First-principles data

We ran BLYP on orthorhombic LaGaO3 and found that its ΔHf is -2.69 eV per atom.
We ran revPBE+D3 on spinel ZnMn2O4 (remark: in its own antiferromagnetic order) and found that its net magnetization is 0.00 μ_B/atom.
We ran vdW-DF2 on Ru2TiSi (Fm-3m, No. 225) and found that its ΔHf is -0.69 eV per atom.
When bixbyite In2O3 (Ia-3) is calculated with SCAN, the calculated smallest valence-to-conduction band separation at the same k-point is 1.59 eV. In the lab, it shows a band gap of 2.7 eV (cubic bixbyite, single crystal, photoemission).
We ran r2SCAN with spin-orbit coupling, by independent particles and with the shift to HSE06's gap, where absorption reaches 1 per μm on BiTeI (P3m1, No. 156) (at the r2SCAN+rVV10 geometry) and found that its calculated optical gap E_opt is 0.58 eV. In the lab, it shows a band gap of 0.36 eV (trigonal polar layered, optical spectroscopy).
We ran HSEsol on Bi4Ge3O12 (I-43d) and found that its isotropic modulus of rigidity is 47.2 GPa, its polycrystalline elastic modulus E is 111 GPa, its isotropic Poisson's ratio is 0.180, its c11 is 124 GPa, its c12 is 25.3 GPa and its c13 is 25.3 GPa. In the lab, it shows a C11 of 115.8 GPa (single crystal, 298 K) and a C12 of 27 GPa (single crystal, 298 K).
When Nd2Zr2O7 (Fd-3m) is calculated with r²SCAN (remark: the highest of several), the longitudinal optical phonon frequency at the Γ point is 668 cm⁻¹.
We ran vdW-DF2 on kagome Fe3Sn2 (R-3m) and found that its average volume per atom is 17.9 Å³/atom.
When beta-MgMoO4 (C2/m, No. 12) is calculated with r²SCAN, the average volume per atom is 13.3 Å³/atom. Experiment gives it a volume of 13.23 Å³/atom (293 K, diffraction).
We ran r²SCAN on orthorhombic Ruddlesden–Popper La4Ni3O10 (Cmce, No. 64) and found that its calculated E_gap is 0.00 eV.
When cubic perovskite KMnF3 (Pm-3m) is calculated with rev-vdW-DF2, the isotropic modulus of rigidity is 29.0 GPa, the polycrystalline elastic modulus E is 76.0 GPa, the isotropic Poisson's ratio is 0.310, the c11 is 117 GPa, the c12 is 41.7 GPa and the c13 is 41.7 GPa. Experiment gives it a shear modulus of 30.96 GPa (cubic perovskite, 298 K, Hill average of single-crystal elastic constants, ultrasonic pulse), a Poisson's ratio of 0.294 (cubic perovskite, 298 K, Hill average of single-crystal elastic constants, ultrasonic pulse), a C11 of 114.6 GPa (perovskite, single crystal, 298 K, Brillouin light scattering) and a C12 of 39.7 GPa (perovskite, 293 K, sound velocity).
When EuO (Fm-3m, No. 225) is calculated with optB86b-vdW, the ΔHf is -3.03 eV per atom. In experiments on it, the formation enthalpy is -592 kJ/mol, or -3.068 eV/atom (298 K).
We ran B3LYP on Zn2In2S5 (R3m, No. 160) and found that its calculated E_gap is 0.72 eV. When it is measured, the band gap is 2.7 eV (IIIa, 300 K, direct, E perpendicular to c, absorption).
We ran SCAN on cubic Li2S and found that its lattice parameter along the a axis is 5.682 angstrom. Measurements on it find a = 5.71 Å (fluorite, X-ray diffraction).
When phenacite (Be2SiO4) is calculated with SCAN, the isotropic modulus of rigidity is 105 GPa, the polycrystalline elastic modulus E is 267 GPa, the isotropic Poisson's ratio is 0.267, the c11 is 336 GPa, the c12 is 140 GPa and the c13 is 91.3 GPa. Experiment gives it a shear modulus of 98.9 GPa (phenacite, single crystal, 298 K, isotropic average), a C11 of 341.9 GPa, a C12 of 148 GPa and a C13 of 136 GPa (phenacite, single crystal, 298 K).
When monoclinic Ga2O3 is calculated with LDA, the ΔHf is -2.19 eV per atom. Measurements on it find a formation enthalpy of -1089.1 kJ/mol, or -2.2576 eV/atom (β, monoclinic).
We ran vdW-DF-cx on NbMn2 (P63/mmc) and found that its ΔHf is -0.20 eV per atom. Experiment gives it a formation enthalpy of -45.04 kJ/mol (C14 Laves, MgZn2-type, 298 K, drop isoperibolic calorimetry in Ni bath).
When DyFeO3 (Pnma, No. 62) is calculated with HSE06+D3 (remark: in its own antiferromagnetic order; 4f moments left out), the net magnetization is 0.00 μ_B/atom.
We ran PBE on 1T-TiSe2 (remark: without LO-TO splitting) and found that its ω_max(Γ) is 287 cm⁻¹.
We ran r2SCAN+rVV10 on copper metaborate CuB2O4 and found that its atomization energy per atom is 6.15 eV per atom.
When K3B6O10Br (R3m, No. 160) is calculated with MS2, the average volume per atom is 13.1 Å³/atom. Experiment gives it a volume of 13.08 Å³/atom (293 K, diffraction).
We ran rVV10 on nine-layer rhombohedral BaRuO3 and found that its average volume per atom is 14.2 Å³/atom. Experimentally, it has a volume of 13.78 Å³/atom (diffraction).
When Cs3Bi2Br9 (P-3m1) (on the r2SCAN+rVV10 structure) is calculated with an optimally tuned hybrid with spin-orbit coupling, the calculated smallest valence-to-conduction band separation at the same k-point is 3.32 eV. Experimentally, it has a band gap of 2.59 eV (undoped).
When C40 TaSi2 is calculated with r2SCAN+D4, the average volume per atom is 14.3 Å³/atom. Experimentally, it has a volume of 14.47 Å³/atom (diffraction).
When spinel ZnCo2O4 is calculated with revTPSS, the lattice parameter along the a axis is 8.097 angstrom. Measurements on it find a = 8.047 Å (spinel).
We ran PBE on BaNiF4 (Cmc21, No. 36) (remark: of the electrons alone, at long wavelengths) and found that its n is 1.73 and its birefringence δ is 0.204.
We ran LDA on alpha-CuN3 and found that its ΔHf is 0.34 eV per atom. When it is measured, the formation enthalpy is 66.7 kcal/mol (298 K).
When defect stannite HgIn2Te4 is calculated with MS2, the isotropic modulus of rigidity is 14.0 GPa, the polycrystalline elastic modulus E is 35.3 GPa, the isotropic Poisson's ratio is 0.259, the c11 is 36.9 GPa, the c12 is 22.2 GPa and the c13 is 17.1 GPa. Measurements on it find a C11 of 43.1 GPa (defect stannite, single crystal, 77 K or room temperature, ultrasonic pulse superposition), a C12 of 25.4 GPa (defect stannite, single crystal, 77 K or room temperature, ultrasonic pulse superposition) and a C13 of 21.8 GPa (defect stannite, single crystal, ultrasonic pulse superposition).
We ran PBE+D3 on KSbSe2 (P-1, No. 2) and found that its lattice parameter along the a axis is 6.387 angstrom, its unit cell dimension b is 6.377 angstrom, its length of lattice vector c is 12.420 angstrom, its α is 99.55 degrees, its angle between the a and c axes is 99.35 degrees and its unit cell angle ∠(a, b) is 102.86 degrees.
When K2PdSe10 (Pbam, No. 55) is calculated with vdW-DF-cx, the average volume per atom is 28.2 Å³/atom.
When hexagonal close-packed Os is calculated with r²SCAN, the c33 is 889 GPa, the c44 is 274 GPa and the c66 is 273 GPa. In the lab, it shows a C33 of 819.9 GPa (single crystal, 300 K), a C44 of 259.2 GPa (single crystal, 300 K) and a C66 of 268 GPa (single crystal).
We ran r2SCAN+D3 on Sr2InNbO6 (P21/c, No. 14) and found that its clamped-ion dielectric permittivity ε(∞) is 4.32.